Calculations on LaLuAl2O6 [Fm-3m] with RPBE yield a calculated minimum direct energy gap of 3.312 eV.
With LAK, we obtain for Hf2CN [R-3m] (+0.5% biaxial strain in the (0001) plane) a density of states within about 0.2 eV of the Fermi energy of 0.203 states/eV per atom and an average Fermi velocity of 9.726 10⁵ m/s.
Calculations on β-Cu2HgI4 (-1.2% biaxial strain in the (100) plane) with GFN1-xTB (tight binding) yield a directionally averaged hole effective mass (harmonic mean) of 1.322 m_0, a total energy per atom referenced to zero strain of 0.913 meV/atom and an average in-plane normal stress (+ tensile, − compressive) of -0.370 GPa.
Calculations on 3C-SiC [F-43m] with r2SCAN meta-GGA yield a ΔH_f of -0.36 eV atom⁻¹. In experiments on SiC (F-43m), the formation enthalpy is -65.3 kJ/mol (cubic, beta, 298.15 K).
Calculations on BaAl2HfO6 [P4/mmm] with r2SCAN meta-GGA (remark: doubtful: it includes the strain energy of another functional's geometry) yield a ΔH_f of -3.20 eV atom⁻¹.
With PET-OMat-S (machine-learned potential), we obtain for Nb2RuCu [P4/mmm] (-2% uniaxial strain along [001]) a V/N of 15.7 Å^3/atom.
Calculations on a sheet of NbZrS2Te2 with DFT-LDA yield an E_vac − E_F of 5.04 eV.
Calculations on MnBr2 [C2/m] (at 4.5 GPa) with WC yield a maximum atom-resolved spin moment of 4.226 μB. In experiments on MnBr2 (trigonal, P-3m1) at ambient pressure, the ordered moment is 5 μB (for Mn, 1.35 K).
With SevenNet-0 (machine-learned potential), we obtain for La2GaAlO6 [C2/m] (+1% biaxial strain in the (001) plane) a total energy per atom referenced to zero strain of 2.215 meV/atom and an average in-plane normal stress (+ tensile, − compressive) of 3.014 GPa.
Calculations on rock-salt GaAs [Fm-3m] with DFT (PBEsol) yield a V/N of 18.7 Å^3/atom. In experiments on GaAs (F-43m), the volume is 22.59 Å³/atom (diffraction).
Calculations on SrSnTi2O6 [P4/mmm] with DFT (PBEsol) yield a bulk modulus B of 188 GPa.
Calculations on Ti3VO8 [Cm] with DFT (PBEsol) yield a V/N of 11.6 Å^3/atom.
Calculations on AuMnSb [I-4m2] with r2SCAN meta-GGA yield a ΔH_f of -0.21 eV atom⁻¹.
With r2SCAN meta-GGA, we obtain for Nb3Si [Pm-3m] a V/N of 16.7 Å^3/atom. In experiments on it, the volume is 18.79 Å³/atom (diffraction).
With LAK, we obtain for Pd6GeSi2 [P-62m] a density of states within about 0.2 eV of the Fermi energy of 0.187 states/eV per atom.
Calculations on Sc2BiFeO6 [Cm] (-2% biaxial strain in the (001) plane) with DFT (PBEsol) yield a net spin moment of 0.50 μ_B/atom.
With DFT (PBEsol), we obtain for Ca3Mg3N4 [P2/m] a V/N of 15.8 Å^3/atom.
With PET-OMat-S (machine-learned potential), we obtain for InAlO3 [P63/mmc] (at 3 GPa) a V/N of 11.1 Å^3/atom.
Calculations on RuCo [P3m1] with BLYP (remark: doubtful: it includes the strain energy of another functional's geometry) yield a ΔH_f of 0.22 eV atom⁻¹.
With PET-OMat-S (machine-learned potential), we obtain for SnSi5C6 [P3m1] (remark: without LO-TO splitting) a highest Γ-point phonon frequency of 919 1/cm.
Calculations on Zr2SiGe [Pmmm] with DFT (PBEsol) yield a lowest Γ-point phonon frequency excluding acoustic modes (imaginary reported as negative) of 89.56 1/cm.
Calculations on SnSiS4 [P2/m] with PBE0@PBE yield a calculated minimum direct energy gap of 2.545 eV.
Calculations on HfMo2SnS8 [C2/m] with PET-OMAD-S (machine-learned potential) yield a lowest Γ-point phonon frequency excluding acoustic modes (imaginary reported as negative) of -164.7 1/cm.
Calculations on La2HgPbSi2 [Imm2] (-0.75% uniaxial strain along [100]) with DFT (PBEsol) yield an a of 4.345 Å, a lattice constant b of 4.586 Å, a cell length c of 15.16 Å, a theoretical density of 8.155 g/cm³, an average nearest-neighbor distance of 2.794 Å and a shortest center-to-vertex distance in the Si coordination polyhedron of 2.475 Å.